vdW-DF-cx gives Ni$_2$PdIrSi$_2$ (space group P4mm) a V/N of 12.5 A^3/atom.
DFT-r2SCAN gives Cu$_6$Ca$_6$As$_3$PSb$_2$ (space group P$\bar{6}$) a V/N of 19.6 A^3/atom.
DFT-HSE06 predicts that Al2Co2Ni2CuAg (space group Cmmm) (remark: doubtful) has a V/N of 12.8 A^3/atom.
CHGNet 0.3.0 (machine-learned potential) gives TlSmSe$_2$ (space group R$\bar{3}$m) a V/N of 31.3 A^3/atom.
MACE-MPA-0 (machine-learned potential) predicts that IrSr$_4$S$_6$ (space group R$\bar{3}$c) has a V/N of 24.6 A^3/atom.
In experiments on Nb3Pt (Pm-3n), the volume is 16.96 Å³/atom (diffraction). DFT-r2SCAN predicts that A15 Nb3Pt (space group Pm-3n) has a V/N of 17.3 A^3/atom.
PET-OMat-S (machine-learned potential) predicts that Y2NiPdSi (space group Cm) has a V/N of 19.2 A^3/atom.
PET-MAD-S 1.6 (machine-learned potential) predicts that In$_2$La$_3$Ge (space group P$\bar{3}$m1) has a V/N of 28.8 A^3/atom.
DFT-PBEsol predicts that Al$_3$CuRh$_2$ (space group P4/mmm) has a V/N of 13.1 A^3/atom.
DFT-PBEsol predicts that ZnIrMnTi (space group F$\bar{4}$3m) has a V/N of 13.4 A^3/atom.
DFT-HSE06 predicts that Sn$_3$Ag$_2$Au$_4$ (space group C2/m) has a V/N of 20.3 A^3/atom.
Measurements on Li3VO4 (Pmn21) find a volume of 10.65 Å³/atom (diffraction). DFT-r2SCAN gives Li3VO4 (space group P2/c) a V/N of 8.4 A^3/atom.
DFT-PBEsol predicts that Ni$_2$Sc$_2$Se$_7$ (space group Fd$\bar{3}$m) has a V/N of 19.8 A^3/atom.
Experimentally, BaZnO2 (P3121) has a volume of 16.84 Å³/atom (diffraction). DFT-PBEsol predicts that BaZnO2 (space group P3121) has a V/N of 16.5 A^3/atom.
SevenNet-l3i5 (machine-learned potential) predicts that Ga$_2$Ni$_2$YMg (space group P$\bar{3}$m1) has a V/N of 16.9 A^3/atom.
BEEF-vdW gives ordered YTe$_{0.125}$Se$_{0.125}$S$_{0.75}$ (space group Immm) a V/N of 22.8 A^3/atom.